crystal & space group & system & experiment & functional & remark & result \\
\hline
La2Pt & I4/mcm & - & - & HSEsol & - & lowest zone-centre optic mode frequency (negative when imaginary) 27.84 cm⁻¹ \\
MnFeB2 & Amm2 & (001) plane strained biaxially by +4.5% & - & DFT-PBEsol & - & lowest zone-centre optic mode frequency (negative when imaginary) 225.3 cm⁻¹ \\
Ba2Ir2CuRhB4 & C222 & - & - & PET-OMat-S (machine-learned potential) & - & compression modulus 90 GPa \\
Sr2GeO4 & I4/mmm & - & - & TASK & - & calculated VBM–CBM gap 4.42 eV \\
Ge3Al5 & Cmmm & - & - & DFT-PBEsol & - & average volume per atom 16.9 Å3/atom \\
Hf2MnN & Cmcm & - & - & PET-OMat-S (machine-learned potential) & - & lowest zone-centre optic mode frequency (negative when imaginary) 70.62 cm⁻¹ \\
InGa3Al4P8 & R3m & - & - & DFT-r2SCAN & - & lowest zone-centre optic mode frequency (negative when imaginary) 39.86 cm⁻¹; average lattice thermal conductivity at 300 K 33.95 W m-1 K-1; phonon thermal conductivity κph in the plane normal to c at 300 K 41.46 W m-1 K-1; direction-averaged lattice contribution to the thermal conductivity at 300 K with every element isotopically pure 34.50 W m-1 K-1 \\
Ca2RhCuN & P4/mmm & - & - & DFT-HSE06 & - & calculated VBM–CBM gap 0.00 eV \\
molybdenum diselenide (MoSe2) & P4_2/mnm & - & MoSe2 (bilayer, P63/mmc): highest zone-centre phonon = 354 cm⁻¹ (few layers, 2 layers, 4 K, near-resonant Raman) & DFT-HSE06 & without LO-TO splitting & highest Γ-point phonon frequency 293 cm⁻¹ \\
TaRuNiCu & Pmmm & (001) plane strained biaxially by -1.6% & - & DFT (LDA) & - & average volume per atom 12.5 Å3/atom \\
Fr2PbCl4 & I4/mmm & - & - & PET-MAD-S 1.6 (machine-learned potential) & - & C44 7.19 GPa; VRH Poisson's ratio 0.279; longitudinal sound velocity vl (polycrystalline) 2.652 km s⁻¹; transverse wave speed cT in a polycrystalline solid 1.468 km s⁻¹; Debye temperature (elastic) 142.8 K \\
Ga2Al2P3Bi & P3m1 & - & - & DFT-PBEsol & - & C33 129.5 GPa; C44 25.66 GPa; VRH Poisson's ratio 0.325; longitudinal sound velocity vl (polycrystalline) 4.840 km s⁻¹; transverse wave speed cT in a polycrystalline solid 2.465 km s⁻¹; Debye temperature (elastic) 290.5 K \\
Mn2CoSn & F-43m & (111) plane strained biaxially by -2% & - & optB88-vdW & doubtful: the run may have ended in a false, metastable or unconverged electronic or spin state & electron spin polarization in an energy window around EF -56.50 %; maximum atom-resolved spin moment 3.195 μ_B \\
La4Se3S & Pm-3m & - & - & DFT-r2SCAN & - & ρ(300 K) 21.9 μΩ-cm \\
NaLi2LaP2 & P-3m1 & - & - & DFT-HSE06 & - & average volume per atom 19.0 Å3/atom \\
YInSc2Ga2N6 & Cm & - & - & DFT-PBEsol & - & mh* (harmonic average over directions) 1.514 mₑ; modulus of rigidity (Hill average) 78.74 GPa; Hill Young's modulus EH 197.4 GPa; VRH Poisson's ratio 0.254; longitudinal sound velocity vl (polycrystalline) 6.386 km s⁻¹ \\
Ta2VCo2Mo & C2/m & - & - & DFT-HSE06 & - & compression modulus 252 GPa \\
Cs2RuO2Cl4 & I4/mmm & - & - & GW (G₀W₀@r²SCAN) & - & calculated VBM–CBM gap 4.34 eV \\
Cs2AuBr & R3m & - & - & DFT-PBEsol & - & C33 19.98 GPa; C44 7.97 GPa; VRH Poisson's ratio 0.319; longitudinal sound velocity vl (polycrystalline) 1.871 km s⁻¹; transverse wave speed cT in a polycrystalline solid 0.965 km s⁻¹; Debye temperature (elastic) 89.93 K \\
ZnTeO4 & P2/c & - & - & DFT-HSE06 & without LO-TO splitting & highest Γ-point phonon frequency 813 cm⁻¹ \\
CoNi3Pd2 & P2/m & - & - & SevenNet-l3i5 (machine-learned potential) & - & average volume per atom 12.5 Å3/atom \\
Pb2SrS3 & Immm & - & - & DFT (LDA) & - & effective mass of electrons 0.23 mₑ \\
barium cuprate (BaCuO2) & Cmmm & - & - & r²SCAN+D3(BJ)-ATM & - & density of states within about 0.4 eV of the Fermi energy 0.202 states/eV per atom \\
α-As2Te3 & C2/m & +2% biaxial strain in the (001) plane & - & HSE06+D3 & - & maximum first-shell bond length around tellurium 3.279 Å; (001) out-of-plane strain -1.470 % \\